Simulation summary

crystal; symmetry; expt.; functional; remark; result
LaOs2Ir4B2; I4/mmm; -; DFT (PBE); -; calculated band gap 0.00 eV
Li4GeO4 (lithium orthogermanate); Cmcm; -; DFT (PBEsol); -; density 3.17 g/cm³
CsRbPt; F-43m; -; DFT (r2SCAN); -; formation energy -0.07 eV per atom
LaCd3As3; P6_3/mmc; -; DFT (r2SCAN); -; net magnetic moment 0.00 μB per atom
YbNi4Au; F-43m; -; DFT (r2SCAN); -; volume 13.6 Å³ per atom
Rb2O (dirubidium oxide); P-3m1; -; r²SCAN+rVV10; -; net magnetic moment 0.00 μB per atom
MnV2O7; P6_3/m; -; r²SCAN+U; -; formation energy -2.15 eV per atom
GeS2 (germanium disulphide); I-42d; GeS2 (phase not stated): band gap = 3.4 eV; DD-RSH-CAM with spin-orbit coupling; -; calculated band gap 4.40 eV
Na-ordered P2-NaCo2O4; -; -; r²SCAN+rVV10; -; bulk modulus 108 GPa
Re2NiIr2; I4/mmm; -; DFT (r2SCAN); the magnetic order is undecided; "largest atomic moment 0.70 μB; magnetisation 0.00 T; size of the spin polarisation at Fermi level 0.0 %; lead of parallel spins over the best other order -3 meV per magnetic atom"
SrCuScSe3; Cmcm; -; r²SCAN+rVV10; -; "energy to give off solid Se 0.85 eV per Se atom; mass that the first step gives off as Se 9.1 %"
LiTlPo; R-3m; -; r²SCAN+rVV10; -; bulk modulus 20 GPa
Mg2FeRh3S8; R3m; -; DFT (r2SCAN); -; "density 4.33 g/cm³; cohesive energy 4.28 eV/atom"
TlFe4S5; C2/m; -; DFT (r2SCAN); -; "largest atomic moment 3.10 μB; magnetisation 0.00 T; lead of parallel spins over the best other order -386 meV per magnetic atom"
UO(OH)Cl·H2O; P1; -; r²SCAN+rVV10; the magnetic order is undecided; "largest atomic moment 1.59 μB; magnetisation 0.24 T; lead of parallel spins over the best other order 0.2 meV per magnetic atom"
CrN (chromium(III) nitride); P6_3/mmc; CrN (Pnma): bulk modulus = 243 GPa (zero-pressure modulus from compression); DFT (PBE); -; bulk modulus 270 GPa
OsBr2Cl2; P-31m; -; DFT (r2SCAN); -; formation energy -0.39 eV per atom
K4CoMo4O15; P-3; -; r²SCAN+U; -; "density 3.72 g/cm³; energy above competing phases -3 meV/atom"
Ra2SrTeO6; I4/m; -; DFT (PBEsol); -; density 7.84 g/cm³
CaHg2F6; P-62m; -; r²SCAN+rVV10; -; volume 12.3 Å³ per atom
KTaSiS5; P-1; -; hybrid DFT (HSE06); -; calculated band gap 1.61 eV
KVBr3; P63/m; -; DFT (r2SCAN); -; "density 3.69 g/cm³; cohesive energy 3.48 eV/atom"
AlGeTe; R-3m; -; r²SCAN+rVV10; -; "density 4.47 g/cm³; cohesive energy 3.77 eV/atom"
Lu2HgTe4; P-3m1; -; r²SCAN+rVV10; -; formation energy -1.07 eV per atom